{"compound": "CoSrSb", "space_group": "No. 194", "method": "HSE06 hybrid DFT", "remark": "doubtful: the run may have ended in a false, metastable or unconverged electronic or spin state", "density of states N(E) averaged over approximately EF ± 0.2 eV [states/eV per atom]": 0.726, "GH [GPa]": 26.13, "Hill Young's modulus EH [GPa]": 69.10, "elastic constant C11 [GPa]": 122.1, "elastic constant C12 [GPa]": 79.42, "elastic constant C13 [GPa]": 33.98}
{"compound": "CdAg4La5", "space_group": "No. 123", "system": "(001) biaxial strain, ε = -1%", "method": "r2SCAN meta-GGA", "a-axis length [Å]": 3.787, "cell parameter along the c axis [Å]": 19.56, "volumetric mass density [g/cc]": 7.333, "mean distance to the closest neighbouring atom [Å]": 3.304, "minimum first-shell distance around Ag [Å]": 3.293, "maximum first-shell bond length around silver [Å]": 3.310}
{"compound": "Sr2CuSb", "space_group": "Fm-3m", "system": "on the lattice of Sr2AuSb", "method": "r2SCAN meta-GGA", "mean distance to the closest neighbouring atom [Å]": 3.416, "mean Cu-site bond distance (CN = 8) [Å]": 3.416}
{"compound": "PdNiSi2O8", "space_group": "No. 44", "method": "HSE06 hybrid DFT", "remark": "doubtful", "calculated lowest direct band-gap energy E_dir [eV]": 1.319}
{"compound": "HgZn2Se3", "space_group": "No. 1", "system": "with the lattice vectors of Zn2HgS3", "method": "DD-r2SCANH", "calculated lowest direct band-gap energy E_dir [eV]": 1.726}
{"compound": "BiLuC3N6", "space_group": "No. 146", "method": "HSE06 hybrid DFT", "cell volume per atom [Å3/atom]": 16}
{"compound": "AgRbSiCl6", "space_group": "No. 149", "system": "at 4 gigapascals", "method": "HSE06 hybrid DFT", "a-axis length [Å]": 6.586, "cell parameter along the c axis [Å]": 5.991, "volumetric mass density [g/cc]": 3.203, "mean distance to the closest neighbouring atom [Å]": 2.342, "minimum first-shell distance around Si [Å]": 2.193, "maximum first-shell bond length around silicon [Å]": 2.193}
{"compound": "ZnScInO4", "space_group": "No. 160", "method": "DFT (PBEsol)", "low-frequency dielectric constant": 14}
{"compound": "ordered Zr0.5Ti1.5B", "space_group": "No. 2", "system": "(100) biaxial strain, ε = -1.5%", "method": "r2SCAN meta-GGA", "maximum first-shell bond length around zirconium [Å]": 2.512, "out-of-plane strain ε⊥ for the (100) orientation [%]": 0.677}
{"compound": "LaY3Co2In2", "space_group": "Cm", "method": "DFT (PBEsol)", "cell volume per atom [Å3/atom]": 24}
{"compound": "Bi3IrMn", "space_group": "No. 65", "method": "r2SCAN meta-GGA", "density of states N(E) averaged over approximately EF ± 0.2 eV [states/eV per atom]": 0.398, "spin polarisation in the vicinity of the Fermi level [%]": 23.51, "maximum site-projected spin moment [μB]": 4.197}
{"compound": "RbYBiH", "space_group": "R3m", "system": "on the lattice of RbInBiH", "method": "MS2", "remark": "doubtful", "electron effective mass m* [m_e]": 1.78}
{"compound": "ordered Sr0.5Ca0.5Ni4Sn2", "space_group": "No. 97", "method": "r2SCAN meta-GGA", "density of states N(E) averaged over approximately EF ± 0.4 eV [states/eV per atom]": 0.691}
{"compound": "ordered Hf0.25Zr0.25Ti0.5Si2", "space_group": "No. 6", "system": "(100) biaxial strain, ε = -1.6%", "method": "r2SCAN meta-GGA", "density of states N(E) averaged over approximately EF ± 0.4 eV [states/eV per atom]": 0.263, "strain energy per atom [meV/atom]": 6.775, "mean in-plane stress σ∥ (positive = tensile) [GPa]": -4.373}
{"compound": "Sc6Bi2SbS3", "space_group": "C2/m", "system": "on the lattice of Sc6Bi2SbSe3", "method": "HSE06 hybrid DFT", "calculated electronic band gap [eV]": 0.0}
{"compound": "CdS", "space_group": "P63mc", "lab value": "CdS (F-43m): volume = 24.81 Å³/atom (diffraction)", "method": "DFT-LDA", "cell volume per atom [Å3/atom]": 24}
{"compound": "FeV2TeS5", "space_group": "Cm", "method": "r2SCAN+rVV10", "remark": "doubtful", "net spin moment [μB per atom]": 0.2}
{"compound": "Pb2Ca", "space_group": "No. 166", "method": "DFT-LDA", "cell volume per atom [Å3/atom]": 32}
{"compound": "Hf4Zr2CoBi2", "space_group": "Amm2", "method": "DFT (PBEsol)", "density of states N(E) averaged over approximately EF ± 0.2 eV [states/eV per atom]": 0.694, "GH [GPa]": 68.48, "Hill Young's modulus EH [GPa]": 173.0, "isotropic Poisson ratio (VRH)": 0.264, "longitudinal wave speed cL in a polycrystal [km s⁻¹]": 4.200, "aggregate shear-wave velocity VS [km s⁻¹]": 2.380}
{"compound": "PtPd7", "space_group": "Cmmm", "system": "+1.5% uniaxial strain along [001]", "method": "EAM (force field)", "strain energy per atom [meV/atom]": 0.982, "uniaxial tensile stress (negative in compression) [GPa]": 1.422}
{"compound": "In5GaP5Sb", "space_group": "Pmm2", "method": "r2SCAN meta-GGA", "cell volume per atom [Å3/atom]": 26}
{"compound": "Zn8NbTi3", "space_group": "No. 156", "method": "r2SCAN meta-GGA", "calculated electronic band gap [eV]": 0.0}
{"compound": "Ta3Nb3W4Mo4", "space_group": "Amm2", "system": "Amm2 order with 67% unlike pairs", "method": "DFT (PBEsol)", "density of states N(E) averaged over approximately EF ± 0.4 eV [states/eV per atom]": 0.621, "GH [GPa]": 100.7, "Hill Young's modulus EH [GPa]": 266.6, "energy relative to the Cmmm ordering [meV/atom]": 0.299, "isotropic Poisson ratio (VRH)": 0.324, "longitudinal wave speed cL in a polycrystal [km s⁻¹]": 5.233}
{"compound": "MoB", "space_group": "I41/amd", "system": "-4.5% uniaxial strain along [001], other dimensions held", "method": "MACE-MPA-0 (machine-learned potential)", "strain energy per atom [meV/atom]": 41.84, "uniaxial tensile stress (negative in compression) [GPa]": -30.34}